{"compound": "carborundum", "space_group": "P6₃mc", "method": "PBEsol+D3(BJ)", "volume [Å³ per atom]": 10.2, "observed": "SiC (R3m): volume 10.35 Å³/atom (diffraction)"}